First-principles data

Calculations on WYB4 in P6/mmm, No. 191 with DFT-PBEsol yield an elastic modulus C33 of 421.1 GPa, an elastic modulus C44 of 226.0 GPa, a directionally averaged bare plasma frequency of 6.073 eV, an in-plane Drude plasma frequency of 6.538 eV, a Drude ħω_p (c-axis component) of 5.016 eV and a direction-averaged ρλ of 10.09 10⁻¹⁶ Ω m².
With PET-OMAD-S (machine-learned potential), we obtain for Cd2Mg2S3Se in Cm, No. 8 a V/N of 24 Å³/atom.
Calculations on Ni2V3Nb in Fmm2, No. 42 with DFT-r2SCAN (remark: without LO-TO splitting) yield a maximum zone-center phonon frequency (no LO-TO splitting) of 386 cm⁻¹.
Calculations on ZnTiSc2N in P4/mmm, No. 123 with PET-OMat-S (machine-learned potential) yield a softest optical mode frequency at q = 0 (negative if unstable) of 126.6 cm⁻¹.
Calculations on ZrHf3C2N2 in P4/mmm, No. 123 with DFT-r2SCAN yield an a-axis lattice constant of 3.256 Å, a c lattice constant of 9.181 Å, a volumetric mass density of 11.58 g/cm^3 and a mean nearest-neighbor separation of 2.282 Å.
With DFT-HSE06, we obtain for Hf4N2AsTe in P-6m2 an E_form of -1.2 eV per atom.
Calculations on Bi3SbO2S4 in Cm, No. 8 with DFT-PBEsol yield a bulk modulus of 50 GPa.
With DFT-PBEsol, we obtain for SnSr2O2SeS in Cm, No. 8 (biaxial ε∥ = -0.5%, (100) plane) a static εr of 17.
With DFT-PBEsol, we obtain for Al6GaP7 in R3m, No. 160 (with the lattice vectors of GaAl6As7) a theoretical minimum direct energy gap of 1.593 eV.
Calculations on NiMoZrHf in P4mm, No. 99 with r2SCAN+rVV10 yield a theoretical bandgap of 0.0 eV.
With MACE-MPA-0 (machine-learned potential), we obtain for Au6LiAg in Cmmm (+1.5% uniaxial strain along [010], other dimensions held) (remark: without LO-TO splitting) a maximum zone-center phonon frequency (no LO-TO splitting) of 231 cm⁻¹.
With DFT-HSE06, we obtain for Ni2CuIn in I4/mmm a softest optical mode frequency at q = 0 (negative if unstable) of 147.5 cm⁻¹.
With DFT-HSE06, we obtain for KCdSbCl6 in P312 (-3% biaxial strain in the (0001) plane) a theoretical minimum direct energy gap of 4.366 eV, a strain energy of 6.166 meV per atom and an average in-plane normal stress (+ tensile, − compressive) of -1.021 GPa.
Calculations on silicon carbide (SiC) in C2/m, No. 12 (uniaxial strain ε = -3.6% along [100]) with TPSS yield a strain energy of 18.30 meV per atom and an applied uniaxial stress (σ > 0 for tension) of -14.89 GPa.
With r2SCAN+SOC, we obtain for CoSi2 in Cmce a V/N of 12 Å³/atom. As measured, CoSi2 (Fm-3m) has a volume of 12.87 Å³/atom (diffraction).
With DFT (LDA), we obtain for Rb3TeF in Pm-3m, No. 221 (biaxial ε∥ = +3%, (001) plane) (remark: without LO-TO splitting) a maximum zone-center phonon frequency (no LO-TO splitting) of 232 cm⁻¹.
Calculations on CdPb4S5 in R-3m, No. 166 (with the lattice vectors of Pb4CdSe5) with GW (G₀W₀@PBE) yield a theoretical bandgap of 1.0 eV.
With DD-r2SCANH, we obtain for beta-gallium(III) selenide in Cc, No. 9 (biaxially strained by +1.6% in the (001) plane, cell otherwise fixed) a theoretical bandgap of 2.4 eV. In the lab, unstrained Ga2Se3 (β, Cc) shows a band gap of 2.04 eV (77 K, indirect, electroabsorption).
Calculations on CuPtAgAl in F-43m with DFT-r2SCAN yield an E_form of -0.3 eV per atom.
Calculations on β-tellurium trioxide with DFT-r2SCAN yield an a-axis lattice constant of 4.945 Å, a c lattice constant of 13.08 Å, a volumetric mass density of 6.317 g/cm^3, a mean nearest-neighbor separation of 1.917 Å, a smallest first-neighbour distance of tellurium of 1.917 Å and a longest Te bond length in the first coordination shell of 1.917 Å. In the lab, TeO3 (R-3c) shows a = 4.901, c = 13.03 Å (powder X-ray diffraction) and a density of 5.07 g/cm³.
Calculations on Al5In2N4As3 in Cm, No. 8 with MACE-MPA-0 (machine-learned potential) (remark: doubtful: it relaxed to a cell whose proportions differ from the given one's by over 8%) yield a bulk modulus of 103 GPa.
With MACE-MPA-0 (machine-learned potential), we obtain for HfZrTa2N4 in Pmm2 (remark: without LO-TO splitting) a maximum zone-center phonon frequency (no LO-TO splitting) of 604 cm⁻¹.
Calculations on NbTa3As4S4 in Pm, No. 6 with DFT-r2SCAN yield a V/N of 18 Å³/atom.
Calculations on ordered TlBr0.6I0.4 in C2/m, No. 12 with DFT-PBEsol yield a bulk modulus of 17 GPa.
Calculations on Ga3VZr2 in R-3m, No. 166 with DFT-PBEsol yield a softest optical mode frequency at q = 0 (negative if unstable) of 97.74 cm⁻¹.
With Stillinger-Weber (force field), we obtain for ordered HgS0.25Se0.75 in R3m, No. 160 a softest optical mode frequency at q = 0 (negative if unstable) of 32.07 cm⁻¹.
With DFT-HSE06, we obtain for cadmium oxide (CdO) in P42/mnm, No. 136 a theoretical bandgap of 0.9 eV. As measured, CdO (Fm-3m) has an optical gap of 2.5 eV (direct).
With DFT-PBEsol, we obtain for barium telluride (BaTe) in P63/mmc, No. 194 a softest optical mode frequency at q = 0 (negative if unstable) of 68.01 cm⁻¹, a directionally averaged lattice thermal conductivity κL at 300 K of 3.918 W/(m·K), a κ_lat ⊥ c at 300 K of 3.227 W/(m·K), a κL along the c axis at 300 K of 5.300 W/(m·K) and a Tr(κL)/3 at 300 K with zero isotopic mass variance of 3.978 W/(m·K).
With DFT-HSE06, we obtain for AlB3N4 in P-43m, No. 215 a theoretical bandgap of 5.0 eV.
Calculations on kotulskite (palladium monotelluride) in P63/mmc, No. 194 (under uniaxial strain of -2.25% in the [0001] direction, other dimensions fixed) with DFT-PBEsol (remark: without LO-TO splitting) yield a maximum zone-center phonon frequency (no LO-TO splitting) of 212 cm⁻¹.
Calculations on PtV3Hf2 in R-3m, No. 166 (uniaxial strain ε = -1.5% along [0001]) with DFT-r2SCAN yield a V/N of 16 Å³/atom.
Calculations on RbVCl3 in P63/mmc with PBEsol+DMFT (remark: not the ground state) yield a largest persistent d-electron local moment in the paramagnet of 2.948 Bohr magnetons and a max. instantaneous d moment of 3.025 Bohr magnetons.